According to DFT (PBEsol), MnFe4Pt5 (space group P2/m) (remark: not the ground state) has a ΔHf of -0.20 eV per atom.
At the r2SCAN+rVV10 level, Ti4CN3 (space group No. 47) (remark: doubtful: it includes the strain energy of another functional's geometry) shows a ΔHf of -1.81 eV per atom.
At the MACE-MPA-0 (machine-learned potential) level, CuCdZn2O4 (copper cadmium zinc oxide) (space group No. 6) shows a ΔHf of -1.14 eV per atom.
According to r2SCAN+rVV10, BiSbTe3 (space group No. 160) has a ΔHf of -0.20 eV per atom.
According to PBE+U, VNaGe3O8 (space group No. 2) has a ΔHf of -2.17 eV per atom.
At the DFT-LDA level, tetrataenite (FeNi) (optimized from a Cmmm geometry) shows a ΔHf of -0.05 eV per atom.
According to MACE-MPA-0 (machine-learned potential), MoNbS2Se2 (space group No. 156) (remark: doubtful: it includes the strain energy of another functional's geometry) has a ΔHf of -0.80 eV per atom.
At the DFT (PBEsol) level, stannite HgCu2GeS4 (space group No. 121) shows a ΔHf of -0.33 eV per atom.
According to r2SCAN+D3(BJ), InGaSeTe (space group P-6m2) has a ΔHf of -0.54 eV per atom.
At the r2SCAN meta-GGA level, KH2PO3Te (space group No. 8) (remark: doubtful: it includes the strain energy of another functional's geometry) shows a ΔHf of -1.44 eV per atom.
According to DFT (PBE), In4NP3 (space group No. 160) has a ΔHf of -0.03 eV per atom.
According to DFT (PBEsol), intermetallic CoPt3Sn4 (space group No. 160) has a ΔHf of -0.30 eV per atom.
At the PET-OMat-S (machine-learned potential) level, trigonal iridium ditelluride (remark: doubtful: it includes the strain energy of another functional's geometry) shows a ΔHf of -0.25 eV per atom.
At the rev-vdW-DF2 level, PbGeCSe (space group No. 156) shows a ΔHf of 0.36 eV per atom.
According to TPSS, Pt3TiSi3Ge (space group No. 6) (remark: doubtful: it includes the strain energy of another functional's geometry) has a ΔHf of -0.56 eV per atom.
At the MACE-MPA-0+D3(BJ) (machine-learned potential) level, InAlO3 (space group R3m) shows a ΔHf of -2.07 eV per atom.
At the DFT (PBE) level, ZrRuSi (zirconium ruthenium silicide) (space group No. 189) (remark: doubtful: it includes the strain energy of another functional's geometry) shows a ΔHf of -0.94 eV per atom.
At the DFT (PBEsol) level, KCoSe2 (potassium cobalt selenide) (space group No. 15) (remark: not the ground state) shows a ΔHf of -0.57 eV per atom.
At the PET-OMAD-S (machine-learned potential) level, CuSbS2 (space group C2/c) shows a ΔHf of -0.25 eV per atom. As measured, CuSbS2 (Pnma) has a formation enthalpy of -126.9 kJ/mol (powder, 298 K, EMF with a Cu+ solid electrolyte).
According to DFT (PBEsol), NbMoCN (space group No. 6) has a ΔHf of -0.62 eV per atom.
According to PET-OMAD-S (machine-learned potential), Ga2In4AsSb5 (space group No. 156) has a ΔHf of -0.09 eV per atom.
At the rev-vdW-DF2 level, ZnCdGe2O4 (space group No. 8) shows a ΔHf of -1.26 eV per atom.
At the PBE+D3(BJ) level, ReNbSSe3 (space group No. 156) shows a ΔHf of -0.56 eV per atom.
According to PBE+D3, InGaTe2 (indium gallium telluride) (space group No. 187) has a ΔHf of -0.35 eV per atom.
At the PBE+U level, Li4ScMn3O8 (space group C2/m) shows a ΔHf of -2.43 eV per atom.
At the DFT (PBEsol) level, Lu2Pt8GaSb (space group R3m) shows a ΔHf of -0.70 eV per atom.
At the DFT (PBE) level, TiSn2Se6 (titanium tin selenide) (space group No. 164) (remark: doubtful: it includes the strain energy of another functional's geometry) shows a ΔHf of -0.54 eV per atom.
At the LAK level, ScBi2AlO6 (scandium bismuth aluminum oxide) (space group No. 146) (remark: doubtful: it includes the strain energy of another functional's geometry) shows a ΔHf of -2.46 eV per atom.
At the DFT (PBEsol) level, Cd4Hg2Se3Te3 (space group No. 156) shows a ΔHf of -0.35 eV per atom.
According to SCAN, AlB2-type chromium diboride (remark: doubtful: it includes the strain energy of another functional's geometry) has a ΔHf of -0.27 eV per atom. Measurements on it find a formation enthalpy of -130 kJ/mol (298 K).
According to PET-MAD-S 1.6 (machine-learned potential), PbSi4C5 (space group No. 160) has a ΔHf of 0.20 eV per atom.
According to r2SCAN meta-GGA, CdZn2O3 (cadmium zinc oxide) (space group No. 156) has a ΔHf of -1.46 eV per atom.